{"compound": "CdSc₂SeTe₃", "space_group": "P1", "method": "DFT (LDA)", "average volume per atom [Å³ per atom]": 32}
{"compound": "AgAu₂Al", "space_group": "P6₃/mmc", "method": "HISS+SOC", "average volume per atom [Å³ per atom]": 18}
{"compound": "Pb₅SeTe₄", "space_group": "C2/m", "method": "DFT-HSE06", "average volume per atom [Å³ per atom]": 33}
{"compound": "BaNiPF", "space_group": "P4/nmm", "method": "DFT-HSE06", "average volume per atom [Å³ per atom]": 19}
{"compound": "W3MoS5Se3", "space_group": "P3m1", "method": "r²SCAN+D3(BJ)", "average volume per atom [Å³ per atom]": 19}
{"compound": "Cs₂SeI₄", "space_group": "I4/mmm", "system": "-2.4% biaxial strain in the (001) plane", "method": "r²SCAN+D3(BJ)", "average volume per atom [Å³ per atom]": 49}
{"compound": "MgAl₂Se₄", "space_group": "R3̄m", "method": "rVV10", "average volume per atom [Å³ per atom]": 25}
{"compound": "InNbO4", "space_group": "F-43m", "observed": "InNbO4 (P2/c): volume 11.96 Å³/atom (diffraction)", "method": "DFT-PBEsol", "average volume per atom [Å³ per atom]": 29}
{"compound": "RhPt₂Zn", "space_group": "I4̄m2", "method": "HSE03", "average volume per atom [Å³ per atom]": 14}
{"compound": "Zr3Ru3Ir3AlIn2", "space_group": "Imm2", "method": "DFT-HSE06", "average volume per atom [Å³ per atom]": 16}
{"compound": "TiPtSi", "space_group": "P6̄2m", "method": "PET-OMat-S (machine-learned potential)", "average volume per atom [Å³ per atom]": 15}
{"compound": "Ba₄Y₃LuO₁₀", "space_group": "Cm", "system": "-3% biaxial strain in the (010) plane", "method": "PET-OMat-S (machine-learned potential)", "average volume per atom [Å³ per atom]": 18}
{"compound": "HfTeS4", "space_group": "C2/m", "method": "optB88-vdW", "average volume per atom [Å³ per atom]": 24}
{"compound": "B33 NiTi", "observed": "NiTi (P21/m): volume 13.70 Å³/atom (diffraction)", "method": "MACE-MPA-0 (machine-learned potential)", "average volume per atom [Å³ per atom]": 14}
{"compound": "TiZr2N", "space_group": "Immm", "method": "r²SCAN+D3(BJ)-ATM", "average volume per atom [Å³ per atom]": 17}
{"compound": "BAl₃P₃As", "space_group": "Pm", "method": "optB88-vdW", "average volume per atom [Å³ per atom]": 19}
{"compound": "Y₂NiZnSi₂", "space_group": "Pmm2", "method": "r²SCAN+rVV10", "average volume per atom [Å³ per atom]": 19}
{"compound": "SrZn2Si2N", "space_group": "Fmmm", "method": "DFT-r2SCAN", "average volume per atom [Å³ per atom]": 17}
{"compound": "Ge₃Sn", "space_group": "C2/m", "method": "DFT (LDA)", "average volume per atom [Å³ per atom]": 24}
{"compound": "Si₂CGe", "space_group": "P3m1", "method": "GFN1-xTB (tight binding)", "average volume per atom [Å³ per atom]": 17}
{"compound": "PbTiAlSnO₆", "space_group": "Pm", "method": "SevenNet-l3i5 (machine-learned potential)", "average volume per atom [Å³ per atom]": 13}
{"compound": "Eu₃Mg₂Cu₂P₄", "space_group": "P3̄m1", "method": "DFT-PBEsol", "average volume per atom [Å³ per atom]": 20}
{"compound": "Ba₄P₂O", "space_group": "Cmce", "system": "+1% biaxial strain in the (001) plane", "method": "DFT-PBEsol", "average volume per atom [Å³ per atom]": 31}
{"compound": "In₃GaSe₃S", "space_group": "Cm", "method": "HSE06+D3(BJ)", "average volume per atom [Å³ per atom]": 26}
{"compound": "AuAg₂", "space_group": "C2/m", "system": "-0.75% biaxial strain in the (001) plane", "method": "DFT-r2SCAN", "average volume per atom [Å³ per atom]": 17}
{"compound": "Mg₄Sc₄ZnCu", "space_group": "Cmmm", "method": "DFT-r2SCAN", "average volume per atom [Å³ per atom]": 21}
{"compound": "MnPbAl₂", "space_group": "I4/mmm", "method": "DFT-r2SCAN", "average volume per atom [Å³ per atom]": 19}
{"compound": "CsIrS2", "space_group": "R-3m", "method": "DFT-PBEsol", "average volume per atom [Å³ per atom]": 22}
{"compound": "In₃Ga₂AlP₆", "space_group": "P4̄m2", "method": "DFT (LDA)", "average volume per atom [Å³ per atom]": 22}
{"compound": "zinc-blende BAs", "observed": "volume 13.63 Å³/atom (diffraction)", "method": "PET-OMat-S (machine-learned potential)", "average volume per atom [Å³ per atom]": 14}
{"compound": "Zr₅Nb₃Pd₂", "space_group": "Amm2", "method": "PET-MAD-S 1.6 (machine-learned potential)", "average volume per atom [Å³ per atom]": 20}
{"compound": "BaB₂SiSe₆", "space_group": "P1", "method": "DFT-PBEsol", "average volume per atom [Å³ per atom]": 22}